Calculated properties

[r²SCAN+rVV10] Cu2HgSSnTe3 (space group Cm), calculated at 300 K: phonon frequency at which cumulative κ_lat reaches 50% of the total = 21 cm-1, phonon frequency at which cumulative κ_lat reaches 90% of the total = 67 cm-1
[r2SCAN] Cu3Sn (space group P6_3/mmc): frequency-pressure slope of the highest phonon mode = 3.8 cm-1/GPa, mode Grüneisen parameter γ(ω_max) = 2.11, lowest Grüneisen parameter among modes from 50 cm-1 upward = 1.4, incompressibility = 123 GPa; vs measured: Cu3Sn (Pmmn): bulk modulus 113.8 GPa (ultrasonic pulse-echo)
[r2SCAN] B4O11Sc2Sr2 (space group P-1): rms vibrational amplitude of B in the a direction at 298 K = 0.071 Å, b-axis RMS displacement of B at 298 K = 0.075 Å, u_rms of B along c at 298 K = 0.084 Å, rms vibrational amplitude of O in the a direction at 298 K = 0.105 Å, b-axis RMS displacement of O at 298 K = 0.102 Å, u_rms of O along c at 298 K = 0.114 Å
[r2SCAN] CaPtSn (space group Pnma): 1D u_rms(Ca) at 298 K = 0.099 Å, 1D u_rms(Pt) at 298 K = 0.092 Å, 1D u_rms(Sn) at 298 K = 0.087 Å